DFT results

Formula, Space group, Case, Functional, Result, measured
Cs2Au2HfSe4, C222, -, DFT-r2SCAN, "theoretical direct gap Eg,dir 1.622 eV", -
Ba2 F2 Ni1 O2, "I4/mmm, no. 139", -, SCAN+rVV10, density of states N(E) averaged over approximately EF ± 0.2 eV 0.275 states/eV per atom; spin polarisation of the electronic states near the Fermi level -66.84 %; largest on-site spin moment 1.048 Bohr magnetons, -
ZrTaGaC, P-3m1, P-3m1 order with 17% unlike pairs, PET-OMat-S (machine-learned potential), cell volume per atom 15.6 Å³/atom, -
wurtzite cadmium(II) telluride, -, -0.8% biaxial strain in the (10-10) plane, DFT-PBEsol, effective mass of electrons 0.06 m₀, "unstrained CdTe (zincblende, F-43m): electron mass = 0.11 m_e (300 K)"
C7 F5 N1, "Pc, no. 7", -, r2SCAN+D3(BJ), formation energy per atom -0.54 eV atom⁻¹, -
PbInAsSe, R3m, -, DFT-PBEsol, "theoretical direct gap Eg,dir 0.625 eV", -
PdNiAu6, I4/mmm, -1% biaxial strain in the (001) plane, vdW-DF3-opt1, density of states N(E) averaged over approximately EF ± 0.2 eV 0.506 states/eV per atom, -
ordered Au2Te0.5Se2.5, "I4/m, no. 87", -, rev-vdW-DF2, density of states N(E) averaged over approximately EF ± 0.2 eV 0.426 states/eV per atom, -
Cr3 Mn4, "I4/mmm, no. 139", -, PET-OMat-S (machine-learned potential), formation energy per atom 0.03 eV atom⁻¹, -
Cl1 Cs1 F6, "R-3m, no. 166", -, mBJ, "theoretical direct gap Eg,dir 4.001 eV", -
YIn5AlN7, R3m, -, DFT-r2SCAN, theoretical energy gap 1.16 eV, -
Mo1 O6 Ta2, "P-31m, no. 162", -, vdW-DF2, theoretical energy gap 0.00 eV, -
C14H8Fe2N6O4S4, "P-1, no. 2", at 4 GPa, DD-RSH-CAM, magnetization M 0.05 μB/atom, -
O8 Pb1 Sn3, "Pm, no. 6", -1% biaxial strain in the (001) plane, DFT-r2SCAN, maximum first-shell bond length around tin 2.421 Å; out-of-plane strain normal to (001) 1.760 %, -
FeCo4Pd2Pt3, Pmm2, at 15 GPa, PBEsol+DMFT, maximum long-time d-shell magnetic moment in the paramagnetic phase 2.506 Bohr magnetons; highest instantaneous on-site magnetic moment of the d electrons 2.761 Bohr magnetons, -
In4Ga3P5Bi2, R3m, -, DFT-PBEsol, formation energy per atom -0.03 eV atom⁻¹, -
B2 VRu, -, -, PET-OMat-S (machine-learned potential), cell volume per atom 13.6 Å³/atom, volume = 13.50 Å³/atom (diffraction)
In1 Mg5 Ru4, "P4/mmm, no. 123", -, DFT-PBEsol, cell volume per atom 16.1 Å³/atom, -
Ni2 Y1 Zn1, "Pmma, no. 51", +1.2% shear strain between [100] and [001], DFT-PBEsol, theoretical energy gap 0.00 eV, -
GeH3BCl5NSi, P21/m, at 1 GPa, r2SCAN+D3(BJ), cell volume per atom 18.2 Å³/atom, -
Ag1 Al4 Ni3, "P-4m2, no. 115", "+1.6% uniaxial strain along [001], other dimensions held", DFT-r2SCAN, density of states N(E) averaged over approximately EF ± 0.2 eV 0.321 states/eV per atom; strain energy 2.105 meV atom⁻¹; uniaxial stress (tension positive) 3.256 GPa, -
Al6 Ni3 Pt2 Ti1, "Amm2, no. 38", +1.5% uniaxial strain along [100], DFT-PBEsol, strain energy 1.216 meV atom⁻¹; uniaxial stress (tension positive) 1.782 GPa, -
alpha-trilithium antimonide, -, +1.2% biaxial strain in the (0001) plane, PET-MAD-S 1.6 (machine-learned potential), cell volume per atom 20.1 Å³/atom, unstrained Li3Sb (P63/mmc): volume = 19.88 Å³/atom (diffraction)
In3 S4, "Cmmm, no. 65", -, DFT-PBEsol, bulk modulus K 58 GPa, -
Fe5 Hg1, "Cmmm, no. 65", -, MACE-MPA-0 (machine-learned potential), cell volume per atom 13.4 Å³/atom, -
Hf3 S4 Se1 Te1, "P3m1, no. 156", -, HSE12, theoretical energy gap 0.00 eV, -
Ag8 Au1, "I4/mmm, no. 139", +1.5% biaxial strain in the (001) plane, EAM (force field), strain energy 1.704 meV atom⁻¹; ⟨σ∥⟩ (tension positive) 1.004 GPa, -
Na2AlGaTe4, Pc, -, GAM, effective mass of electrons 0.24 m₀, -
Pt1 Si4 Ti2 Zr1, "Pm, no. 6", -0.8% biaxial strain in the (001) plane, DFT-r2SCAN, density of states N(E) averaged over approximately EF ± 0.2 eV 0.455 states/eV per atom; strain energy 1.496 meV atom⁻¹; ⟨σ∥⟩ (tension positive) -1.811 GPa, -
O6 Ru1 Ti2, "P312, no. 149", -, DFT-r2SCAN, formation energy per atom -2.55 eV atom⁻¹, -
Al4 Ni7 Y1, "Pm, no. 6", -, DFT-HSE06, theoretical energy gap 0.00 eV, -
Ca1 Pb2 Sr1 Te4, "P2/m, no. 10", -, DFT-PBEsol, effective mass of electrons 0.19 m₀, -